With PET-OMat-S+D3(BJ) (machine-learned potential), we obtain for a nanosheet of Sn3S2Se4 in Cm (1 layer) a formation energy of -0.34 eV/atom.
With PBE, we obtain for HfSiO4 in F-43m a calculated band gap of 4.79 eV. In experiments on HfSiO4 (amorphous), the band gap is 6.0 eV.
Calculations on the In3Ga2P2As3 (11-20) surface in R3m (6.2 Å film) with HSE06 yield an ionization energy of 5.47 eV.
Calculations on a neutral Ta interstitial in Ta in Im-3m (32-atom cell, from the pure elements) with MACE-MPA-0 (machine-learned potential) yield a formation energy of 6.90 eV.
With r2SCAN, we obtain for a neutral As vacancy (site 4 of 4) in In3As2Sb in Pm (24-atom cell, from the pure elements) a formation energy of 2.58 eV.
With PBE, we obtain for Br substituting for Se (next to 1 Hf and 2 Nb) in a sheet of HfNbSe4 (12.5% Br) (remark: doubtful: the cells may differ in a second way, such as a distortion that only some of them made, so their differences needn't come from the stated change) a work function of 5.13 eV.
With rev-vdW-DF2, we obtain for a neutral interstitial H atom (H_{i}) in HfZrS2Te2 in Pm (24-atom cell) a density of states within about 0.4 eV of the Fermi level of 0.315 states/eV per atom.
With PBE, we obtain for SnGeSi in C2/m (remark: doubtful: it includes the strain energy of another functional's geometry) a formation energy of 0.10 eV/atom.
Calculations on γ-SnF2 in P41212 with LDA yield a volume of 16.3 Å³/atom. When SnF2 (P212121) is measured, the volume is 18.11 Å³/atom (diffraction).
With LDA, we obtain for the (110) surface of CoNi2Al3 in P4/mmm (8.0 Å film) a calculated band gap of 0.00 eV.
With PBE+D3(BJ), we obtain for a sheet of Bi2Sb2SeTe5 in Pm (2 layers) (remark: doubtful) an electron affinity of 4.63 eV.
With PBE+D3, we obtain for the 3R-CuInO2 (10-10) surface (3.8 Å film) a surface energy of 1.50 J/m2.
With PBEsol, we obtain for W3MoN4 in Pmn21 a density of states within about 0.4 eV of the Fermi level of 0.482 states/eV per atom.
Calculations on the (101) surface of β-BaZn2As2 in I4/mmm (7.8 Å film) with PBE yield an electron affinity of 3.49 eV.
With r2SCAN, we obtain for B-Ta2O5 in C2/c a volume of 12.0 Å³/atom. In experiments on Ta2O5 (Pmmm), the volume is 12.73 Å³/atom (diffraction).
Calculations on Ge on the Al site (Ge_{Al}) in wurtzite AlN in P63mc (under +2.4% of biaxial strain in the (0001) plane, 1 in 36) with PBEsol (remark: doubtful: the moment doesn't fit the electron count, so bands are partly filled on this k-mesh) yield a net spin moment of the cell of 0.778 μB and a largest spin moment on one atom of 0.110 μB.
Calculations on the In (10-10) surface in P63/mmc (14.5 Å film) with PBE+D3 yield a surface energy of 0.47 J/m2. In the lab, In (I4/mmm) shows a mean surface energy of 0.674 J/m² (high temperature, near melting point).
Calculations on Cd2GeSiO6 in R3 with HSE06@PBE yield a calculated widest gap near the Fermi level of 3.728 eV and a calculated gap between filled and empty levels of 3.728 eV.
Calculations on SmScIr4 in F-43m with MACE-MPA-0 (machine-learned potential) yield a formation energy of -0.73 eV/atom.
With PBEsol, we obtain for Hg substituting for Al (next to 2 Ag, 6 Al and 4 Ta) in Ta2AgAl5 in P4/mmm (1 in 20) a substitution energy of 1.16 eV.
With PET-OMat-S (machine-learned potential), we obtain for the NiAs-type CrSb (11-20) surface in P63/mmc (8.0 Å film) a surface energy of 1.00 J/m2.
With PET-OMAD-S (machine-learned potential), we obtain for the TaW2 (100) surface in Fmmm (4.8 Å film) a surface energy of 3.75 J/m2.
With PBE0, we obtain for HfGeTiSiO8 in I-4m2 a calculated band gap of 3.46 eV.
Calculations on modderite (CoAs) with PBE yield a lattice constant a of 5.277 Å, a lattice constant b of 3.503 Å, a lattice constant c of 5.868 Å, a density of 8.197 g/cm³, a mean distance to the nearest neighbour of 2.316 Å and a shortest distance between two atoms of 2.316 Å. When it is measured, a = 5.28 Å (orthorhombic MnP-type, 300 K, Pnma setting, powder XRD, on the paper's own axes) and the density is 8.22 g/cm³ (orthorhombic, 298 K).
With PBE, we obtain for a (11-20) film of CdHgS2 (about 8 Å thick ({110} on the underlying cubic axes), with Se for the outermost S) a calculated smallest direct gap of 1.000 eV.
With PBEsol, we obtain for a (001) surface slab of Sr2FeO4 (about 12 Å thick (on the ordered crystal's own axes), with Pb for the outermost Sr) (remark: doubtful) a density of states within about 0.2 eV of the Fermi level of 0.239 states/eV per atom and a spin polarisation near the Fermi level of -51.35 %.
Calculations on the rocksalt AgCl (110) surface (9.6 Å film) with PBEsol yield a surface energy of 0.39 J/m2.
With HSE06, we obtain for the TiO2 (010) surface in Pnma (7.5 Å film) an electron affinity of 3.91 eV. Measurements on TiO2 (phase not stated) find an electron affinity of 4.2 eV (approximate, solar cell photoanode).
With MS2, we obtain for the cubic GaN (110) surface (9.5 Å film) a calculated smallest direct gap of 1.861 eV. As measured, bulk GaN (zincblende, F-43m) has a band gap of 3.23 eV (direct, modulated photoreflectance).
Calculations on In2PSb in R3m with PET-OMAD-S (machine-learned potential) yield a lowest optical phonon at the zone centre (negative if imaginary) of 39.95 cm⁻¹.
With PBE, we obtain for the TiMoN2 (10-10) surface in P-3m1 (4.9 Å film) a density of states within about 0.2 eV of the Fermi level of 0.525 states/eV per atom.
With HSEsol, we obtain for a (10-10) film of TaNb2N3 (about 7 Å thick ({11-20} on the underlying hexagonal axes), with C for the outermost N) a calculated band gap of 0.00 eV.